DFT results

With G0W0@r²SCAN, we obtain for Bi4As4O11S (Pc) (start: r²SCAN) a min. E_g^dir (G0W0, r2SCAN start) of 3.81 eV and an energy of the minimum direct gap above E_g in r²SCAN-based G₀W₀ of 0.09 eV. With G0W0@r²SCAN, we obtain for AlZnON (Pca2_1) (start: r²SCAN) a min. E_g^dir (G0W0, r2SCAN start) of 4.38 eV and an energy of the minimum direct gap above E_g in r²SCAN-based G₀W₀ of 0.00 eV. With G0W0@r²SCAN, we obtain for TiAlLiO4 (Imma) (start: r²SCAN) a min. E_g^dir (G0W0, r2SCAN start) of 5.29 eV and an energy of the minimum direct gap above E_g in r²SCAN-based G₀W₀ of 0.00 eV. Calculations on VTiSrTl5S8 (P2) (start: r²SCAN) with G0W0@r²SCAN yield a min. E_g^dir (G0W0, r2SCAN start) of 2.67 eV and an energy of the minimum direct gap above E_g in r²SCAN-based G₀W₀ of 0.09 eV. Experimentally, AlN (F-43m) has a smallest direct gap of 5.93 eV (film, spectroscopic ellipsometry). Calculations on AlN (aluminum nitride) (P6_122) with G0W0@r²SCAN yield a min. E_g^dir (G0W0, r2SCAN start) of 2.54 eV and an energy of the minimum direct gap above E_g in r²SCAN-based G₀W₀ of 0.00 eV. With G0W0@r²SCAN, we obtain for ZnNaAsS4 (I-4) (start: r²SCAN) a min. E_g^dir (G0W0, r2SCAN start) of 4.09 eV and an energy of the minimum direct gap above E_g in r²SCAN-based G₀W₀ of 0.20 eV. When MoO3 (orthorhombic alpha-MoO3, Pnma) is measured, the smallest direct gap is 3.2 eV (nanostructure, diffuse reflectance spectroscopy). With G0W0@r²SCAN, we obtain for MoO3 (P63/m) (start: r²SCAN) a min. E_g^dir (G0W0, r2SCAN start) of 5.14 eV and an energy of the minimum direct gap above E_g in r²SCAN-based G₀W₀ of 0.11 eV. With G0W0@r²SCAN, we obtain for Ge2Se3 (Cmcm) (start: r²SCAN) a min. E_g^dir (G0W0, r2SCAN start) of 2.07 eV and an energy of the minimum direct gap above E_g in r²SCAN-based G₀W₀ of 0.20 eV. Calculations on KGeNbO5 (Pna2_1) (start: r²SCAN) with G0W0@r²SCAN yield a min. E_g^dir (G0W0, r2SCAN start) of 5.86 eV and an energy of the minimum direct gap above E_g in r²SCAN-based G₀W₀ of 0.02 eV. Calculations on Be2LiCsI6 (P1) with G0W0@r²SCAN yield a min. E_g^dir (G0W0, r2SCAN start) of 6.36 eV and an energy of the minimum direct gap above E_g in r²SCAN-based G₀W₀ of 0.15 eV. With G0W0@r²SCAN, we obtain for Tl4Ge8S3 (P-3m1) (start: r²SCAN) a min. E_g^dir (G0W0, r2SCAN start) of 0.82 eV and an energy of the minimum direct gap above E_g in r²SCAN-based G₀W₀ of 0.00 eV. With G0W0@r²SCAN, we obtain for Sn6Ag3Ir5Ta2Zr6Ge2 (I-43m) (start: r²SCAN) a min. E_g^dir (G0W0, r2SCAN start) of 1.05 eV and an energy of the minimum direct gap above E_g in r²SCAN-based G₀W₀ of 0.00 eV. Calculations on GaPtHfLi (F-43m) (start: r²SCAN) with G0W0@r²SCAN yield a min. E_g^dir (G0W0, r2SCAN start) of 2.45 eV and an energy of the minimum direct gap above E_g in r²SCAN-based G₀W₀ of 0.76 eV. With G0W0@r²SCAN, we obtain for GeSi2H4 (P2_1/c) (start: r²SCAN) a min. E_g^dir (G0W0, r2SCAN start) of 3.21 eV and an energy of the minimum direct gap above E_g in r²SCAN-based G₀W₀ of 0.04 eV.